optB88-vdW gives Zn3Al (space group C2/m) a mean atomic volume of 15.3 A^3/atom.
HSE06+D3(BJ) predicts that ReWS3Se (space group P3m1) has a bulk modulus B of 74 GPa.
PET-MAD-S 1.6+D3(BJ) (machine-learned potential) gives CdAt2 (space group R-3m) an E_f of -0.70 eV atom⁻¹.
DFT-LDA gives CsGeSbCl6 (space group P312) a mean atomic volume of 32.9 A^3/atom.
DFT-LDA gives ZrNiCuSi2 (space group I-4m2) a N(E) within ~0.2 eV of EF of 0.282 states/eV per atom, an arithmetic mean of the Voigt and Reuss shear moduli of 95.13 GPa, an aggregate Young's modulus Y (VRH) of 243.6 GPa, an elastic tensor component C11 of 280.9 GPa, an elastic tensor component C12 of 118.3 GPa and an elastic tensor component C13 of 141.3 GPa.
r2SCAN meta-GGA predicts that CuGaW2O8 (space group C2/c) has a mean atomic volume of 10.7 A^3/atom.
HSE06 hybrid DFT gives Ru2NiAl3 (space group P-3m1) ((0001)-plane biaxial strain: +3%) (remark: without LO-TO splitting) a top zone-centre optical mode of 375 cm-1.
SevenNet-0 (machine-learned potential) predicts that ScPt2Ga4 (space group R-3m) has a bulk modulus B of 116 GPa.
DFT (PBEsol) gives Au2ZnSb (space group R3m) an E_f of -0.05 eV atom⁻¹.
SevenNet-0 (machine-learned potential) gives Pb3Si5 (space group I-42m) (using the Sn3Si5 cell parameters) (remark: without LO-TO splitting) a top zone-centre optical mode of 456 cm-1.
r2SCAN meta-GGA gives cristobalite-type PNO (space group I2_12_12_1) a static k value of 6.0.
DFT (PBEsol) predicts that W7Cu (space group C2/m) has a mean atomic volume of 15.3 A^3/atom.
rev-vdW-DF2 predicts that MgCu3B (space group Amm2) (remark: doubtful: it includes the strain energy of another functional's geometry) has an E_f of 0.19 eV atom⁻¹.
PET-OMat-S (machine-learned potential) gives ScAgSe2 (space group P3m1) a minimum optical phonon frequency ω_min at the Γ point (imaginary modes negative) of 48.90 cm-1.
r2SCAN meta-GGA predicts that NaLi5O6 (space group Cm) has a volumetric mass density of 2.267 g/cm^3, a mean nearest-neighbour (NN) spacing of 1.741 Å, a cell length a of 5.655 Å, a cell parameter along the b axis of 11.01 Å, a c of 3.946 Å and a conventional unit-cell parameter β of 113.5 degrees.
HSE06 hybrid DFT predicts that Ba2IrZnN (space group P4/mmm) (ε_[110] = +1%, uniaxial) has a mean atomic volume of 25.4 A^3/atom.
r2SCAN meta-GGA gives TaV3Zn2C2 (space group P3m1) a volumetric mass density of 8.117 g/cm^3, a mean nearest-neighbour (NN) spacing of 2.206 Å, a cell length a of 2.965 Å, a c of 13.12 Å and a ⟨dNN⟩ (Zn site, 12-fold coordination) of 2.863 Å.
DFT (PBEsol) gives YSc2In2N5 (space group R-3m) ((0001)-plane biaxial strain: -2.25%) an E_strained − E_unstrained of 17.60 meV/atom and a direction-averaged in-plane stress σip (positive for tension) of -10.29 GPa.
DD-RSH-CAM predicts that GaSeF (space group C2/m) has a calculated minimum direct energy gap of 3.981 eV.
DFT (PBEsol) gives ordered Mg0.25Cd0.75S0.5Se0.5 (space group R3m) ((0001)-plane biaxial strain: -2%) a mean atomic volume of 20.0 A^3/atom.
r2SCAN meta-GGA gives ordered Sc0.25In0.25Ga0.5N (space group C2/m) (using the ScInAl2N4 cell parameters) a mean nearest-neighbour (NN) spacing of 2.126 Å and a ⟨dNN⟩ (Ga site, 6-fold coordination) of 2.110 Å.
PBEsol+DMFT gives Ni2Si3 (space group P63/mmc) a largest local d moment surviving at long times in the paramagnet of 0.020 μ_B, a maximum short-time (τ = 0) d-shell moment of 0.970 μ_B and a mass enhancement factor of 1.075.
Stillinger-Weber (force field) gives 4H-ZnS (space group P63mc) (+2.4% biaxial strain in the (0001) plane) a mean atomic volume of 20.2 A^3/atom. Experimentally, unstrained ZnS (4-layer polytype, P63mc) has a volume of 19.81 Å³/atom (diffraction).
PET-OMAD-S (machine-learned potential) gives ordered Sn0.25Si0.375Ge0.375 (space group Pm) a mean atomic volume of 24.4 A^3/atom.
r2SCAN meta-GGA predicts that ordered Hf0.5Ti0.5S2 (space group Pmn2_1) has a directionally averaged hole effective mass (harmonic mean) of 1.012 m0.
Tersoff (force field) predicts that Ge2Si (space group P-3m1) ((0001) biaxial strain, ε∥ = +1.5%, ε⊥ = 0) has an E_strained − E_unstrained of 6.226 meV/atom and a direction-averaged in-plane stress σip (positive for tension) of 2.966 GPa.
r2SCAN+rVV10 predicts that Na2MnSnS4 (space group I-4) (remark: doubtful: it relaxed to a cell whose proportions differ from the given one's by over 8%) has a largest single-site spin moment (m_max) of 4.313 μ_B.
DFT-LDA gives trigonal BaSi2 (space group P-3m1) (-1.6% uniaxial strain along [11-20]) a N(E) within ~0.2 eV of EF of 0.345 states/eV per atom, an average band velocity magnitude at EF of 6.047 10⁵ m/s, an E_strained − E_unstrained of 1.669 meV/atom and an applied uniaxial stress (σ > 0 for tension) of -1.538 GPa.
vdW-DF-cx predicts that Sr2TlInCl6 (space group R3) has a mean atomic volume of 32.9 A^3/atom.
DFT (PBEsol) predicts that Al2BP3 (space group P3m1) ((0001)-plane biaxial strain: -1.5%) has a calculated bandgap energy of 0.61 eV.
r2SCAN meta-GGA predicts that BiVO4 (space group I41/a) (on the lattice of YVO4) has a minimum optical phonon frequency ω_min at the Γ point (imaginary modes negative) of 94.09 cm-1.
r2SCAN meta-GGA gives cristobalite-type aluminum phosphate (space group I-4) (ε_[100] = +2.25%, uniaxial) an E_strained − E_unstrained of 0.654 meV/atom and an applied uniaxial stress (σ > 0 for tension) of 1.151 GPa.